DFT-HSE06 gives TiMo₅NiPt in Pmm2 an average volume per atom of 14.8 A^3/atom. DFT-HSE06 gives AlAsO4 in P1 an average volume per atom of 16.0 A^3/atom. In the lab, AlAsO4 (P3121) shows a volume of 13.63 Å³/atom (293 K, diffraction).